| Compound | Space group | Functional | Remark | Result | lab value |
|---|---|---|---|---|---|
| monoclinic ThTe₂I₂ | C2/m | r2SCAN+rVV10 | - | high-frequency edge of the phonon DOS 208 cm⁻¹; highest longitudinal-optic mode frequency at the Brillouin zone centre 206 cm⁻¹; ⟨ωph⟩ 90 cm⁻¹; Debye temperature from the mean phonon frequency 173 K; largest gap in the vibrational density of states (VDOS) 40 cm⁻¹; vibrational zero-point energy 16.7 meV atom⁻¹ | - |
| trigonal BaCaAg₂As₂ | P-3m1 | r2SCAN+rVV10 | - | high-frequency edge of the phonon DOS 216 cm⁻¹; highest longitudinal-optic mode frequency at the Brillouin zone centre 216 cm⁻¹; ⟨ωph⟩ 117 cm⁻¹; Debye temperature from the mean phonon frequency 225 K; largest gap in the vibrational density of states (VDOS) 0 cm⁻¹; vibrational zero-point energy 21.8 meV atom⁻¹ | - |
| Cs2Al2O(PO4)2 | P-1 | r2SCAN | - | high-frequency edge of the phonon DOS 1238 cm⁻¹; highest longitudinal-optic mode frequency at the Brillouin zone centre 1236 cm⁻¹; ⟨ωph⟩ 462 cm⁻¹; Debye temperature from the mean phonon frequency 886 K; largest gap in the vibrational density of states (VDOS) 252 cm⁻¹; vibrational zero-point energy 85.9 meV atom⁻¹ | - |
| monoclinic Cu₂CdSnSe₃S | Cm | r2SCAN | may be too low, without LO-TO splitting | high-frequency edge of the phonon DOS 314 cm⁻¹ | - |
| Ba2In2O5 | Ima2 | r2SCAN | - | high-frequency edge of the phonon DOS 643 cm⁻¹; ⟨ωph⟩ 255 cm⁻¹; Debye temperature from the mean phonon frequency 488 K; largest gap in the vibrational density of states (VDOS) 17 cm⁻¹; vibrational zero-point energy 47.4 meV atom⁻¹; specific heat at constant volume at 298 K 0.329 J g⁻¹ K⁻¹ | - |
| tetragonal W₂Ga₅ | P4/mbm | r2SCAN | - | high-frequency edge of the phonon DOS 267 cm⁻¹; ⟨ωph⟩ 151 cm⁻¹; Debye temperature from the mean phonon frequency 289 K; largest gap in the vibrational density of states (VDOS) 0 cm⁻¹; vibrational zero-point energy 28.0 meV atom⁻¹; specific heat at constant volume at 298 K 0.232 J g⁻¹ K⁻¹ | - |
| antifluorite Rb2Se | Fm-3m | r2SCAN+rVV10 | - | high-frequency edge of the phonon DOS 142 cm⁻¹; highest longitudinal-optic mode frequency at the Brillouin zone centre 142 cm⁻¹; ⟨ωph⟩ 78 cm⁻¹; Debye temperature from the mean phonon frequency 150 K; largest gap in the vibrational density of states (VDOS) 0 cm⁻¹; vibrational zero-point energy 14.5 meV atom⁻¹ | - |
| rhombohedral Zr₃NbC₄ | R-3m | r2SCAN | - | high-frequency edge of the phonon DOS 685 cm⁻¹; ⟨ωph⟩ 373 cm⁻¹; Debye temperature from the mean phonon frequency 715 K; largest gap in the vibrational density of states (VDOS) 119 cm⁻¹; vibrational zero-point energy 69.3 meV atom⁻¹; specific heat at constant volume at 298 K 0.362 J g⁻¹ K⁻¹ | - |
| monoclinic CsTiI₃ | C2/c | r2SCAN+U+rVV10 | - | high-frequency edge of the phonon DOS 213 cm⁻¹; highest longitudinal-optic mode frequency at the Brillouin zone centre 212 cm⁻¹; ⟨ωph⟩ 86 cm⁻¹; Debye temperature from the mean phonon frequency 165 K; largest gap in the vibrational density of states (VDOS) 49 cm⁻¹; vibrational zero-point energy 16.0 meV atom⁻¹ | - |
| tetragonal Ti₂Ni₂Sn | P4₂/mnm | r2SCAN | - | high-frequency edge of the phonon DOS 281 cm⁻¹; ⟨ωph⟩ 183 cm⁻¹; Debye temperature from the mean phonon frequency 352 K; largest gap in the vibrational density of states (VDOS) 0 cm⁻¹; vibrational zero-point energy 34.1 meV atom⁻¹; specific heat at constant volume at 298 K 0.351 J g⁻¹ K⁻¹ | - |
| rhombohedral CuNi₂IrO₆ | R3 | r2SCAN+U | may be too low, without LO-TO splitting | high-frequency edge of the phonon DOS 637 cm⁻¹ | - |
| cubic Ba₂CaSeO₆ | Fm-3m | r2SCAN | - | high-frequency edge of the phonon DOS 712 cm⁻¹; ⟨ωph⟩ 327 cm⁻¹; Debye temperature from the mean phonon frequency 627 K; largest gap in the vibrational density of states (VDOS) 99 cm⁻¹; vibrational zero-point energy 60.8 meV atom⁻¹; specific heat at constant volume at 298 K 0.403 J g⁻¹ K⁻¹ | - |
| monoclinic Ba₂TaN₃ | C2/c | r2SCAN | - | high-frequency edge of the phonon DOS 950 cm⁻¹; highest longitudinal-optic mode frequency at the Brillouin zone centre 950 cm⁻¹; ⟨ωph⟩ 278 cm⁻¹; Debye temperature from the mean phonon frequency 534 K; largest gap in the vibrational density of states (VDOS) 192 cm⁻¹; vibrational zero-point energy 51.8 meV atom⁻¹ | - |
| orthorhombic LiMnFeO₄ | Imma | r2SCAN+U | - | high-frequency edge of the phonon DOS 682 cm⁻¹; highest longitudinal-optic mode frequency at the Brillouin zone centre 670 cm⁻¹; ⟨ωph⟩ 404 cm⁻¹; Debye temperature from the mean phonon frequency 775 K; largest gap in the vibrational density of states (VDOS) 0 cm⁻¹; vibrational zero-point energy 75.2 meV atom⁻¹ | - |
| triclinic Cd(CH₄N₂S)₂(SCN)₂·2H₂O | P-1 | r2SCAN+rVV10 | - | high-frequency edge of the phonon DOS 3583 cm⁻¹; highest longitudinal-optic mode frequency at the Brillouin zone centre 3571 cm⁻¹; ⟨ωph⟩ 1000 cm⁻¹; Debye temperature from the mean phonon frequency 1918 K; largest gap in the vibrational density of states (VDOS) 1232 cm⁻¹; vibrational zero-point energy 185.9 meV atom⁻¹ | - |
| rhombohedral GeAs | R3m | r2SCAN+rVV10 | may be too low, without LO-TO splitting | high-frequency edge of the phonon DOS 318 cm⁻¹ | - |
| monoclinic Ba₂Ho(BO₃)₂Cl | P2₁/m | r2SCAN | - | high-frequency edge of the phonon DOS 1423 cm⁻¹; highest longitudinal-optic mode frequency at the Brillouin zone centre 1400 cm⁻¹; ⟨ωph⟩ 420 cm⁻¹; Debye temperature from the mean phonon frequency 806 K; largest gap in the vibrational density of states (VDOS) 212 cm⁻¹; vibrational zero-point energy 78.2 meV atom⁻¹ | - |
| trigonal LaHfNbO₆ | P-31c | r2SCAN | - | high-frequency edge of the phonon DOS 728 cm⁻¹; ⟨ωph⟩ 338 cm⁻¹; Debye temperature from the mean phonon frequency 649 K; largest gap in the vibrational density of states (VDOS) 42 cm⁻¹; vibrational zero-point energy 62.9 meV atom⁻¹; specific heat at constant volume at 298 K 0.345 J g⁻¹ K⁻¹ | - |
| tetragonal BaMn₂As₂ | I4/mmm | r2SCAN | - | high-frequency edge of the phonon DOS 248 cm⁻¹; highest longitudinal-optic mode frequency at the Brillouin zone centre 246 cm⁻¹; ⟨ωph⟩ 143 cm⁻¹; Debye temperature from the mean phonon frequency 274 K; largest gap in the vibrational density of states (VDOS) 0 cm⁻¹; vibrational zero-point energy 26.6 meV atom⁻¹ | Debye temperature = 246 K (tetragonal ThCr2Si2-type, calorimetric, low-temperature heat capacity) |
| Tl2MnBr4Cl2 | I4/mmm | r2SCAN+U+rVV10 | has imaginary modes; may be too low, without LO-TO splitting | high-frequency edge of the phonon DOS 358 cm⁻¹ | - |
| tetragonal Nb₂RuPtSn₂ | I-42d | r2SCAN | - | high-frequency edge of the phonon DOS 271 cm⁻¹; highest longitudinal-optic mode frequency at the Brillouin zone centre 268 cm⁻¹; ⟨ωph⟩ 168 cm⁻¹; Debye temperature from the mean phonon frequency 322 K; largest gap in the vibrational density of states (VDOS) 0 cm⁻¹; vibrational zero-point energy 31.3 meV atom⁻¹ | - |
| tetragonal NdMg₁₂ | I4/mmm | r2SCAN | - | high-frequency edge of the phonon DOS 356 cm⁻¹; ⟨ωph⟩ 178 cm⁻¹; Debye temperature from the mean phonon frequency 342 K; largest gap in the vibrational density of states (VDOS) 0 cm⁻¹; vibrational zero-point energy 33.1 meV atom⁻¹; specific heat at constant volume at 298 K 0.694 J g⁻¹ K⁻¹ | - |
| trigonal BaGeTeO₆ | P312 | r2SCAN | - | high-frequency edge of the phonon DOS 734 cm⁻¹; highest longitudinal-optic mode frequency at the Brillouin zone centre 734 cm⁻¹; ⟨ωph⟩ 385 cm⁻¹; Debye temperature from the mean phonon frequency 739 K; largest gap in the vibrational density of states (VDOS) 49 cm⁻¹; vibrational zero-point energy 71.7 meV atom⁻¹ | - |
| monoclinic Sr₂ZnWO₆ | - | r2SCAN | - | high-frequency edge of the phonon DOS 840 cm⁻¹; ⟨ωph⟩ 310 cm⁻¹; Debye temperature from the mean phonon frequency 594 K; largest gap in the vibrational density of states (VDOS) 99 cm⁻¹; vibrational zero-point energy 57.6 meV atom⁻¹; specific heat at constant volume at 298 K 0.386 J g⁻¹ K⁻¹ | - |